compound, space group, case, measured, method, volume [Å³/atom]
orthorhombic Nb₂O₅, "Cmcm, no. 63", -, Nb2O5 (C2/c): volume = 11.91 Å³/atom (diffraction), rev-vdW-DF2, 14.3
orthorhombic Ga₃YN₄, "Cmmm, no. 65", -, -, PBE, 11.1
hexagonal GeO₂, "P6₃/mmc, no. 194", -, GeO2 (P42/mnm): volume = 9.21 Å³/atom (diffraction), WC, 21.6
trigonal ordered MoS₁.₅Se₀.₅, "P3m1, no. 156", -1% strain applied along the [0001] axis, -, vdW-DF-cx, 18.1
CdCl2, R-3m, -1.5% uniaxial strain along [1-100], unstrained CdCl2 (R-3m): volume = 24.94 Å³/atom (diffraction), LDA, 23.0
beta-Li₃N, "P6₃/mmc, no. 194", +0.75% biaxial strain parallel to (101̄0), unstrained Li3N (P6/mmm): volume = 11.36 Å³/atom (diffraction), LDA, 8.1
rhombohedral Ge, "R3̄, no. 148", at a pressure of 8 GPa, "Ge (Fd-3m) at ambient pressure: volume = 22.64 Å³/atom (298 K, diffraction)", GFN1-xTB (tight binding), 20.2
hexagonal TiB₂, -, -, volume = 8.59 Å³/atom (diffraction), rSCAN, 8.5
Hf3N2, R3m, +0.75% biaxial strain in the (0001) plane, -, PBEsol, 13.7
wurtzite HgTe, "P6₃mc, no. 186", -, HgTe (F-43m): volume = 33.70 Å³/atom (diffraction), BLYP, 40.4
tetragonal CdCaF₄, "P4/mmm, no. 123", -, -, LDA, 12.4
SiO2, Fd-3m, +1% biaxial strain in the (110) plane, unstrained SiO2 (Fd-3m): volume = 15.04 Å³/atom (diffraction), PBE, 17.5